DFT results

tetragonal Ru5NiAl6 (P4/mmm)
functional: LAK
remark: doubtful: it includes the strain energy of another functional's geometry
ΔHf: -0.74 eV/atom

orthorhombic WMoGe4 (Cmmm)
functional: LDA
ΔHf: -0.13 eV/atom

tetragonal BaHfRuAs2 (I-4m2)
functional: mBEEF
ΔHf: -0.95 eV/atom

orthorhombic TaWMo2C4 (Pmm2)
functional: r2SCAN-L
ΔHf: -0.23 eV/atom

trigonal ZrVNb2N4 (P3m1)
functional: PBEsol
ΔHf: -1.37 eV/atom

hexagonal Ge2Bi2Te5 (P-3m1)
functional: r2SCAN+rVV10
ΔHf: -0.15 eV/atom
expt.: formation enthalpy -210 kJ/mol, or -0.2418 eV/atom (powder, 298 K, EMF of concentration cells)

cubic Ta3Te (Pm-3n)
functional: HSE06
ΔHf: -0.05 eV/atom

Y4Au3Cd (P4/mmm)
functional: r2SCAN
ΔHf: -0.81 eV/atom